formula, space group, system, theory, remark, result, measured
karrooite (MgTi2O5), Cmcm, "(001) surface, 10.1 Å film", PBEsol, doubtful: it includes the strain energy of another functional's geometry, surface energy 1.31 J/m2, -
TaW2N3, #189, -, PBEsol, -, volume 10.2 Å³/atom, -
InCu3O2, R-3m, -, PBEsol, -, lattice constant a 5.735 Å; lattice constant c 9.732 Å, -
ZrO2, C2/m, "neutral O vacancy (site 2 of 4), 36-atom cell, O-rich", MACE-MPA-0 (machine-learned potential), -, defect formation energy 5.57 eV, -
HfZrN2, #187, -, PBE, -, elastic constant C33 529.2 GPa; elastic constant C44 121.0 GPa, -
beta-InSe, -, "isolated sheet, layer number N = 1", r²SCAN+D3(BJ), doubtful: it includes the strain energy of another functional's geometry, energy of formation -0.61 eV/atom, -
TiCrB4, #191, -, PBEsol, -, density of states within about 0.4 eV of the Fermi level 0.507 states/eV per atom; spin polarisation near the Fermi level 32.68 %; largest spin moment on one atom 0.914 μB, -
InGaAlAs3, #156, "neutral V_Al defect, vs. pure elements, 24 atoms/cell", r²SCAN, doubtful: it includes the strain energy of another functional's geometry, defect formation energy 4.11 eV, -
Ru3HgC, #166, -, AM05, -, net moment 0.00 μB/atom, -
WMoTe4, -, "In_Mo defect in a sheet, 1 out of 6", PBE, -, substitution energy 1.93 eV, -
Ge2Si, #156, "(11-20) slab, 4.0 Å thick hydrogen-passivated film", PBEsol, -, ionization energy 4.94 eV, -
In3AlN4, P3m1, -, r²SCANh, -, calculated widest gap near the Fermi level 1.210 eV; calculated gap between filled and empty levels 1.210 eV, -
Cd4TeS3, #215, -, PBEsol+D3(BJ), -, bulk modulus 60 GPa, -
RbBiO2, #15, "(001) slab, d_slab = 12.6 Å", PBE, -, calculated smallest direct gap 2.098 eV, -
zinc-blende SiC, -, "In_Si defect, 1 out of 27", PET-OMat-S (machine-learned potential), -, substitution energy 4.19 eV, -
ZrTi2N3, #139, -, PBEsol, -, lattice constant a 3.078 Å; lattice constant c 13.00 Å; density 6.173 g/cm³; mean distance to the nearest neighbour 2.085 Å; shortest distance between two atoms 2.040 Å, -
CdI2-type SnSe2, -, "isolated sheet, layer number N = 1", HSEsol, -, calculated smallest direct gap 1.764 eV, "bulk SnSe2 (CdI2 type (C6), P-3m1): smallest direct gap = 1.62 eV (direct transition, optical absorption)"
GaAlSe3, Cc, -, PBEsol, -, hole mass (harmonic mean over directions) 1.145 m_e, -
TaMo3Se5S3, -, sheet, PBEsol, doubtful, work function 5.52 eV, -
Co4HfZrSiGe3, Amm2, -, MACE-MPA-0 (machine-learned potential), -, shear modulus (Hill average) 73.66 GPa; Young's modulus (Hill average) 193.2 GPa; highest zone-centre vibration of the computed cell 399.8 cm⁻¹; energy of mixing from Co4HfZrSi4 and Co4HfZrGe4 in the Cmmm structure 0.748 meV/atom; Poisson's ratio (Hill average) 0.311; longitudinal speed of sound in a polycrystal 5.556 km/s, -
CdI2-type TiTe2, -, "isolated sheet, 4-layer", PBE+D2, -, work function 4.81 eV, "TiTe2 (1T-CdI2 type, P-3m1): work function = 5.5 eV ((001) face, very-low-energy electron diffraction)"
Al3PAs2, P3m1, "(11-20) surface, 6.0 Å film", PBE+D3(BJ), -, electron affinity 5.06 eV, -
AgCu2AuSn2, #107, "(100) slab, d_slab = 4.2 Å", PBE+D3, doubtful: it includes the strain energy of another functional's geometry, surface energy 1.09 J/m2, -
In2Ga3As5, #8, "neutral V_As defect (site 2 of 5), 30-atom supercell", revPBE+D3, -, calculated gap between filled and empty levels 0.000 eV, -